PdNi3 in Fm-3m, P = 6 GPa by PET-OMat-S (machine-learned potential) => mean atomic volume 11.7 A^3/atom
ordered PtNi3Ge0.5Si3.5 in Pm by SevenNet-0 (machine-learned potential) => mean atomic volume 13.2 A^3/atom
ordered Ge0.8125Si0.1875 in Cm, -1.5% strain applied along the [010] axis by GFN1-xTB (tight binding) => total energy per atom referenced to zero strain 1.711 meV atom⁻¹, uniaxial stress σ (positive in tension) -1.540 GPa
B1 magnesium telluride by r²SCAN => mean atomic volume 26.3 A^3/atom [experimental value: MgTe (P63mc): volume = 32.42 Å³/atom (diffraction)]